Computed values

Measurements on unstrained LiF (Fm-3m) find a band gap of 14.2 eV (bulk). At the PBE0@PBE level, wurtzite lithium fluoride (biaxial ε∥ = -2%, (0001) plane) shows a theoretical smallest direct gap of 10.83 eV.
At the DFT (PBEsol) level, tetragonal ordered Ba₀.₅Ca₀.₅ZrO₃ (P4/mmm) (initial space group P4/mmm, form 2) shows a volume of 14 Å³ per atom.
According to r2SCAN+D4, CuTe2Br (P21/c) (remark: doubtful) has a mean electron effective mass of 0.71 electron masses.
At the DFT (PBEsol) level, tetragonal RhCuAl₄ (I422) (uniaxial ε_[001] = +2%, ε⊥ = 0) shows a mean distance to the nearest neighbour of 2.564 Å, a shortest distance from Al to its first shell of neighbours of 2.574 Å and a longest distance from Al to its first shell of neighbours of 3.232 Å.
According to DFT (PBE), Cd4Pd3AuPb4 (C222) (remark: doubtful: it includes the strain energy of another functional's geometry) has a formation energy of -0.2 eV per atom.
At the DFT (PBE) level, orthorhombic perovskite barium metaplumbate shows a formation energy of -1.7 eV per atom.
At the r2SCAN+rVV10 level, tetragonal SrZrO3 (I4/mcm) (remark: doubtful: it includes the strain energy of another functional's geometry) shows an energy relative to the Pnma structure of 9.55 meV/atom.
According to HSE06@PBE, cubic ordered Mg₀.₇₅Cd₀.₂₅O (Pm3̄m) (at 3 GPa) has a theoretical band gap of 2.7 eV.
According to PET-OMAD-S (machine-learned potential), FeSbAs (Pmn21) (-1% biaxial strain in the (001) plane) has a lowest optical phonon at the zone centre (negative if imaginary) of 95.87 cm⁻¹.
At the MACE-MPA-0 (machine-learned potential) level, KYSn2O6 (Amm2) (started as Cm) shows a formation energy of -2.2 eV per atom.
According to DFT (PBE), cubic LiMn₂Te₄ (Fd3̄m) has a density of states within about 0.4 eV of the Fermi level of 0.503 states/eV per atom, a spin polarisation near the Fermi level of 43.91 % and a largest spin moment on one atom of 3.545 μB.
In experiments on NaNiO2 (C2/m), the density is 4.72 g/cm³ (monoclinic low-temperature form) and a = 5.319, b = 2.845, c = 5.583 Å (Rietveld refinement of powder X-ray and neutron diffraction, on the paper's own axes). At the DFT (PBE) level, monoclinic sodium nickel oxide (remark: not the ground state) shows a density of 4.611 g/cm³, a mean distance to the nearest neighbour of 2.022 Å, a lattice constant a of 5.471 Å, a lattice constant b of 2.860 Å, a lattice constant c of 5.614 Å and a β of the conventional cell of 111.3 °.
At the CHGNet 0.3.0 (machine-learned potential) level, hexagonal LaBr3 (P63/m) (-2.4% biaxial strain in the (0001) plane) shows an energy relative to the unstrained cell of 1.972 meV/atom and a mean in-plane stress, positive in tension of -0.435 GPa.
At the DFT (PBEsol) level, rhombohedral ordered Cd₀.₅Zn₀.₅Se₀.₅Te₀.₅ (R3m) (remark: doubtful) shows a static dielectric constant of 12.
At the DFT (r2SCAN) level, SnPTe3 (P21/c) shows a hole mass (harmonic mean over directions) of 1.157 m_e.
In the lab, InGaO3 (β-Ga2O3 type, C2/m) shows a band gap of 3.3 eV (approximate). At the r2SCANh level, rhombohedral InGaO₃ (R3c) shows a theoretical smallest direct gap of 3.317 eV.
As measured, WSSe (P3m1) has a highest zone-centre phonon of 422 cm⁻¹ (film, 1 layer, 10 K, Raman). At the GFN1-xTB (tight binding) level, trigonal WSSe (P3̄m1) (ε_[11̄00] = +1.2%, uniaxial) (remark: without LO-TO splitting) shows a highest zone-center phonon frequency of 423 cm⁻¹.
At the DFT-LDA level, Hf3Ni2Si3 (Cmcm) (+0.5% biaxial strain in the (001) plane) shows a density of states within about 0.4 eV of the Fermi level of 0.479 states/eV per atom.
According to MS2, cubic MgCu₃O₄ (P4̄3m) (at 12 GPa) has a density of states within about 0.2 eV of the Fermi level of 0.513 states/eV per atom, a spin polarisation near the Fermi level of -85.32 % and a largest spin moment on one atom of 0.647 μB.
At the DFT (PBEsol) level, cubic ordered PbTe₀.₂₅Se₀.₇₅ (Pm3̄m) (uniaxial ε_[111] = -3.6%, ε⊥ = 0) (remark: doubtful) shows an energy relative to the unstrained cell of 8.767 meV/atom.
At the SCAN level, orthorhombic W₂Ag (Fmmm) (ε_[100] = -0.75%, uniaxial) shows a theoretical band gap of 0.0 eV.
When Si0.5Ge0.5 (diamond-type random alloy, Fd-3m) is measured, the highest zone-centre phonon is 490 cm⁻¹ (film, 300 K, Raman scattering). According to GFN1-xTB (tight binding), SiGe (P3m1) (-0.75% uniaxial strain along [0001]) (remark: without LO-TO splitting) has a highest zone-center phonon frequency of 427 cm⁻¹.
As measured, unstrained HfSiO4 (I41/amd) has a volume of 10.73 Å³/atom (diffraction). According to r2SCAN+D3(BJ)-ATM, hexagonal hafnium silicate (P6̄m2) (biaxial ε∥ = +2%, (101̄0) plane) has a volume of 23 Å³ per atom.
At the DFT (r2SCAN) level, orthorhombic LuYGa₂O₆ (Imm2) shows a density of 7.594 g/cm³, a mean distance to the nearest neighbour of 2.008 Å, a lattice constant a of 5.326 Å, a lattice constant b of 7.709 Å, a lattice constant c of 5.319 Å and a mean distance from the Ga site to its 6 nearest neighbours of 1.972 Å.
At the DFT (PBEsol) level, tetragonal CdCuO₂ (P4/mmm) shows a density of 7.620 g/cm³, a mean distance to the nearest neighbour of 2.240 Å, a lattice constant a of 3.180 Å, a lattice constant c of 4.481 Å and a mean distance from the Cu site to its 6 nearest neighbours of 2.246 Å.
According to r2SCAN+rVV10, trigonal ordered Ga₀.₇₅Al₀.₂₅P₀.₈₇₅As₀.₁₂₅ (P3m1) has a mean electron effective mass of 0.30 electron masses.
At the DFT-LDA level, monoclinic Cd₃In₂GeO₈ (Cm) (ε_[100] = -1%, uniaxial) shows a mean electron effective mass of 0.15 electron masses.
At the DFT (PBE) level, trigonal YSc₂N₃ (P3̄m1) (biaxial ε∥ = -0.8%, (0001) plane) shows a strain normal to the (0001) plane of 0.354 %.
According to vdW-DF-C09, NaLiNb2O6 (R3) (remark: doubtful: it includes the strain energy of another functional's geometry) has a formation energy of -2.7 eV per atom.
At the PBE+U level, Pd2Mn3O8 (R-3m) shows a volume of 12 Å³ per atom.
According to rSCAN, SrAl2ZrO6 (I-42m) (on the lattice of BaAl2ZrO6) has a mean electron effective mass of 1.43 electron masses.
At the DFT (PBE) level, cubic CsTlF₃ (Fm3̄m) (biaxial ε∥ = -0.8%, (110) plane) shows a volume of 23 Å³ per atom.